{"formula": "magnesium germanium diphosphide (MgGeP2)", "sg": "Pna21", "experimental value": "MgGeP2 (sphalerite, F-43m): density 2.92 g/cm³ (298 K, X-ray)", "xc": "DFT-r2SCAN", "lattice constant a [Å]": 6.743, "lattice constant b [Å]": 8.110, "lattice constant c [Å]": 6.477, "density [g/cm³]": 2.979, "mean distance to the nearest neighbour [Å]": 2.372, "shortest distance between two atoms [Å]": 2.315}
{"formula": "ZrSi2", "sg": "Fddd", "case": "(110) surface, 11.0 Å film", "xc": "rev-vdW-DF2", "density of states within about 0.2 eV of the Fermi level [states/eV per atom]": 0.484}
{"formula": "Cu3In2AlO6 (copper indium aluminum oxide)", "case": "(100) surface slab, ≈14-Å-thick layer, indices in the ordered crystal's lattice basis", "xc": "DFT-PBE", "ionization potential [eV]": 5.88}
{"formula": "HgCd2SeTe2", "sg": "I-4m2", "xc": "DFT-PBE", "lattice constant a [Å]": 4.606, "lattice constant c [Å]": 19.42, "density [g/cm³]": 6.122, "mean distance to the nearest neighbour [Å]": 2.793, "shortest distance between two atoms [Å]": 2.727}
{"formula": "Ge4CSi3", "sg": "P3m1", "xc": "SevenNet-0 (machine-learned potential)", "remark": "doubtful: it relaxed to a cell whose proportions differ from the given one's by over 8%", "energy of mixing from Ge5Si3 and C5Si3 in the P3m1 structure [meV/atom]": 228.6}
{"formula": "PdSn4 intermetallic", "sg": "Ccce", "case": "(110) surface, d_slab = 8.4 Å", "xc": "DFT-PBE", "remark": "doubtful: it includes the strain energy of another functional's geometry", "surface energy [J/m²]": 0.49}
{"formula": "NiFe intermetallic", "sg": "P-6m2", "case": "(11-20) surface, d_slab = 7.4 Å", "xc": "DFT-PBEsol", "work function [eV]": 4.34}
{"formula": "Hf2ZrTiN4Br4", "sg": "Fmm2", "case": "sheet, 2 layers", "xc": "rev-vdW-DF2", "remark": "doubtful", "ionization potential [eV]": 6.65}
{"formula": "Mg3ZnSi4O12", "sg": "C2", "xc": "rigid-ion Morse (force field)", "shear modulus (Hill average) [GPa]": 57.10, "Young's modulus (Hill average) [GPa]": 143.2, "highest zone-centre vibration of the computed cell [cm⁻¹]": 1005, "Poisson's ratio (Hill average)": 0.254, "longitudinal speed of sound in a polycrystal [km/s]": 7.226, "transverse speed of sound in a polycrystal [km/s]": 4.148}
{"formula": "tungsten disulphide (WS2)", "case": "As substituting for S (As_S) in a sheet, sublattice concentration 1/24", "xc": "DFT-PBEsol", "work function [eV]": 5.79}
{"formula": "Ge5SiN8", "sg": "F-43m", "xc": "DFT-PBE", "theoretical widest gap near the Fermi level [eV]": 1.915, "theoretical gap between filled and empty levels [eV]": 1.915}
{"formula": "ZrTiSi2 (zirconium titanium silicide)", "sg": "Pmn21", "case": "(100) surface, d_slab = 3.7 Å", "xc": "PET-OMat-S (machine-learned potential)", "surface energy [J/m²]": 1.85}
{"formula": "zirconium(IV) telluride (ZrTe2)", "sg": "P-3m1", "case": "ultrathin sheet, 1L nanosheet", "xc": "DFT (LDA)", "work function [eV]": 5.10}
{"formula": "D023 hafnium trialuminide", "case": "Ta substituting for Hf (Ta_Hf), sublattice concentration 1/10", "xc": "r2SCAN+SOC", "remark": "doubtful: it includes the strain energy of another functional's geometry", "substitution energy [eV]": 0.69}
{"formula": "NbC", "case": "(001) film, about 11 Å thick, with Ti for the outermost Nb", "xc": "DFT-PBEsol", "work function [eV]": 4.02}
{"formula": "LiGaAsI", "sg": "R3m", "case": "(11-20) surface, 6.2 Å film", "xc": "DFT-PBE", "ionization potential [eV]": 5.01}
{"formula": "nickel monosilicide (NiSi)", "case": "(001) surface slab, ≈11 Å thick, Si → Ge substitution at the outermost Si sites", "xc": "DFT-PBE", "work function [eV]": 4.45}
{"formula": "lanthanum silver oxysulfide (LaAgOS)", "sg": "P4/nmm", "case": "(100) surface, d_slab = 4.0 Å", "xc": "DFT-PBEsol", "mean distance to the nearest neighbour [Å]": 2.362, "distance between the film's outermost nuclei [Å]": 2.692, "shortest distance between two atoms [Å]": 2.236}
{"formula": "carbon (C)", "sg": "R-3m", "experimental value": "C (Fd-3m): volume 5.67 Å³/atom (diffraction)", "xc": "DFT (LDA)", "volume [Å³ per atom]": 9.0}
{"formula": "Pb2HfTiO6 (lead hafnium titanium oxide)", "sg": "Pmm2", "case": "Cl substituting for O (Cl_O) (next to 1 Hf and 1 Ti), x_Cl = 8.33%", "xc": "DFT-r2SCAN", "net spin moment of the cell [μB]": 1, "largest spin moment on one atom [μB]": 0.701}
{"formula": "PdNiGe2 (palladium nickel germanide)", "sg": "Pmn21", "case": "(100) surface, d_slab = 7.0 Å", "xc": "DFT-PBE", "density of states within about 0.2 eV of the Fermi level [states/eV per atom]": 0.450}
{"formula": "BaSr4O5 (barium strontium oxide)", "sg": "Immm", "case": "(010) surface, d_slab = 7.8 Å", "xc": "MACE-MPA-0+D3(BJ) (machine-learned potential)", "surface energy [J/m²]": 0.70}
{"formula": "Ba2SnTiO6 (barium tin titanium oxide)", "sg": "Fm-3m", "case": "Hf substituting for Sn (Hf_Sn), sublattice concentration 1/4", "xc": "PET-OMat-S (machine-learned potential)", "substitution energy [eV]": -5.93}
{"formula": "KLiZnS2 (potassium lithium zinc sulfide)", "sg": "I-4m2", "case": "(100) surface, d_slab = 7.8 Å", "xc": "PBE0@PBE", "theoretical band gap [eV]": 4.48}